MgPb3Sn2Se6 in No. 156
functional: r²SCANh
remark: doubtful
theoretical widest gap near the Fermi level: 0.515 eV
theoretical gap between filled and empty levels: 0.515 eV

CsCrP2S7 in No. 5
functional: r2SCAN
theoretical widest gap near the Fermi level: 1.946 eV
theoretical gap between filled and empty levels: 1.946 eV

InGeS3, In-site Zn in a sheet, 1 in 8
functional: HISS
remark: doubtful: the k-mesh, or the interpolation on it, may be too coarse
theoretical widest gap near the Fermi level: 2.628 eV

PbCd2Te3 in No. 31
functional: optB88-vdW
theoretical widest gap near the Fermi level: 1.308 eV
theoretical gap between filled and empty levels: 1.308 eV

NaAgV2O4F4 in P2/c
functional: vdW-DF2
theoretical widest gap near the Fermi level: 2.084 eV
theoretical gap between filled and empty levels: 2.084 eV

KMgCuS2 in No. 13
functional: HSE06
theoretical widest gap near the Fermi level: 3.744 eV
theoretical gap between filled and empty levels: 3.744 eV

MgLaNO in Pca21, Sb substituting for Mg, 1 in 8
functional: AM05
remark: doubtful: the moment doesn't fit the electron count, so bands are partly filled on this k-mesh
theoretical widest gap near the Fermi level: 1.217 eV
theoretical gap between filled and empty levels: 0.000 eV

AgNCO in No. 63, O-site Si, 12.5% Si
functional: r2SCAN
theoretical widest gap near the Fermi level: 0.762 eV
theoretical gap between filled and empty levels: 0.295 eV
experiment: undoped AgNCO (Cmcm): optical gap = 4.0 eV (optical)

LaCuHf2N4 in Cmcm, P substituting for N (next to 4 Hf), 1 in 16
functional: HSE06
theoretical widest gap near the Fermi level: 1.016 eV
theoretical gap between filled and empty levels: 1.016 eV

KLaTi2O6 in No. 44, La-site Ba, 1 in 4
functional: optB86b-vdW
remark: doubtful: the moment doesn't fit the electron count, so bands are partly filled on this k-mesh
theoretical widest gap near the Fermi level: 1.970 eV
theoretical gap between filled and empty levels: 0.000 eV

KInCl3 in R-3
functional: r²SCAN+SOC
theoretical widest gap near the Fermi level: 2.588 eV
theoretical gap between filled and empty levels: 2.588 eV

CsSc2F7 in No. 65, Sc-site Lu, 1 in 8
functional: HSE06
theoretical widest gap near the Fermi level: 7.961 eV
theoretical gap between filled and empty levels: 7.961 eV